Computed values

Q: What does MACE-MPA-0 (machine-learned potential) give for a neutral Ni vacancy (site 5 of 5) in MnPt3Ni8 [No. 10] (24-atom cell, chemical potentials of the pure elements)?
A: The E_form is 1.4 eV.

Q: What does DFT (LDA) give for a neutral Se vacancy (site 3 of 3) in Cd4SnSe5 [No. 12] (30-atom cell, chemical potentials of the pure elements) (remark: doubtful: it includes the strain energy of another functional's geometry)?
A: The E_form is 2.2 eV.

Q: What does r2SCAN+rVV10 give for substitutional Al on the Zn site (8-fold site) in Sc5CoZn4 [No. 123] (1 out of 16) (remark: doubtful)?
A: The net spin magnetic moment per cell is 2.213 μB.

Task: estimate the hybrid DFT (HSE06) result for the (001) surface of SrNiSi [No. 198] (film thickness 9.4 Å).
Answer: mean density of states in a window of roughly ±0.2 eV centred on EF 0.465 states/eV per atom

Q: What does r2SCAN+rVV10 give for CrIn2Se4 [No. 74]?
A: The mean density of states in a window of roughly ±0.4 eV centred on EF is 0.293 states/eV per atom, the spin polarization near the Fermi level is 43.12 % and the maximum local spin moment is 3.525 μB.

Task: estimate the DFT (LDA) result for a thin film exposing the (010) face of PtNi2 (thickness of about 11 Å, with substitution of the outermost Ni by Fe).
Answer: work function 5.3 eV

Task: estimate the r2SCAN+D3(BJ) result for ordered MoSSe0.75Te0.25 [No. 8].
Answer: computed widest band gap in the vicinity of the Fermi level 0.614 eV and computed ε(lowest unoccupied) − ε(highest occupied) 0.614 eV

Task: estimate the PET-OMat-S (machine-learned potential) result for a neutral Li-on-Te antisite (next to 2 Bi, 3 Li and 1 Y) in Li2YBiTe4 [P2/m] (32-atom cell, from the pure elements).
Answer: E_form 1.3 eV

Q: What does WC give for a neutral Ti antisite on the Pt site in TiTcPtAl [No. 216] (32-atom cell, chemical potentials of the pure elements) (remark: doubtful: it includes the strain energy of another functional's geometry)?
A: The E_form is 2.0 eV.

Task: estimate the DFT-PBEsol result for the (11-20) surface of SrMg2Rh [No. 160] (film thickness 11.5 Å).
Answer: mean density of states in a window of roughly ±0.2 eV centred on EF 0.553 states/eV per atom

Task: estimate the OFR2 result for Sr2Rh3Pt [R-3m].
Answer: mean density of states in a window of roughly ±0.4 eV centred on EF 0.928 states/eV per atom

Task: estimate the hybrid DFT (HSE06) result for the (11-20) surface of W2Al [No. 164] (film thickness 8.9 Å).
Answer: computed band gap 0.0 eV

Task: estimate the MACE-MPA-0 (machine-learned potential) result for As substituting for Si in Cu2HgSiS4 [Pmn21] (1 in 4).
Answer: energy of substitution 2.1 eV

Q: What does PET-MAD-S 1.6 (machine-learned potential) give for W substituting for Sc in ScSi2 [C2/c] (1 in 16)?
A: The energy of substitution is 1.6 eV.

Task: estimate the TM result for substitutional Mo on the Nb site in β-W-type Nb3In (1 out of 24).
Answer: mean density of states in a window of roughly ±0.4 eV centred on EF 1.244 states/eV per atom

Q: What does hybrid DFT (HSE06) give for RbK2TeH [No. 123]?
A: The a is 5.424 angstrom and the lattice parameter c is 5.528 angstrom.

Measurements on MgO2 (Pa-3) find an optical gap of 4.41 eV (nanostructure, UV-Vis absorption).
Q: What does DSH give for Br substituting for O in MgO2 [Pa-3] (1 in 32)?
A: The computed widest band gap in the vicinity of the Fermi level is 5.993 eV, the computed ε(lowest unoccupied) − ε(highest occupied) is 5.993 eV, the net spin magnetic moment per cell is 1 μB and the maximum local spin moment is 0.677 μB.

Q: What does DFT-PBEsol give for NaMgCuF6 [No. 149] (remark: doubtful)?
A: The orientationally averaged effective hole mass (harmonic average) is 6.935 m_0.

Task: estimate the HSE03 result for Pb2SnSTe2 [No. 8].
Answer: computed band gap 0.5 eV

Task: estimate the HISS result for La3NiSn [No. 194].
Answer: computed band gap 0.0 eV

In the lab, Ta2O5 (α, tetragonal) shows a density of 8.53 g/cm³ (X-ray).
Q: What does DFT (r2SCAN) give for Ta2O5 [No. 55]?
A: The a is 5.642 angstrom, the unit-cell parameter b is 12.02 angstrom, the lattice parameter c is 3.569 angstrom, the density ρ is 6.063 g/cc, the mean nearest-neighbour (NN) spacing is 1.863 angstrom and the Ta–neighbour distance averaged over the 5 closest atoms is 1.927 angstrom.

Q: What does DFT (r2SCAN) give for Sc2FeSiGe [No. 12]?
A: The computed band gap is 0.0 eV.

Task: estimate the hybrid DFT (HSE06) result for a substitutional Pd atom in rhombohedral Sb (1 out of 32).
Answer: energy of substitution 0.1 eV

Q: What does TPSS give for Mn substituting for Cu (site 1 of 2) in ZrCu6Ga6 [Immm] (16.7% Mn)?
A: The mean density of states in a window of roughly ±0.4 eV centred on EF is 0.404 states/eV per atom, the spin polarization near the Fermi level is -21.92 %, the net spin magnetic moment per cell is 3.179 μB and the maximum local spin moment is 2.975 μB.